Simulation summary

[rev-vdW-DF2] BP (space group P63/mmc) (remark: doubtful): elastic tensor component C44 = 8.74 GPa, νH = 0.220; vs measured: BP (F-43m): Poisson's ratio = 0.19
[optB88-vdW] Ta (space group Im-3m): elastic tensor component C44 = 72.93 GPa, νH = 0.354, polycrystalline longitudinal sound velocity = 4.170 km/s, S-wave velocity of the polycrystalline material = 1.985 km/s, Debye temperature from elastic constants = 252.8 K; vs measured: C44 = 82.5 GPa (single crystal), Poisson's ratio = 0.35 (annealed), longitudinal speed of sound = 4.1 km/s (polycrystal, 293 K), transverse speed of sound = 2.03 km/s, Debye temperature = 246 K (compiled low-temperature limit)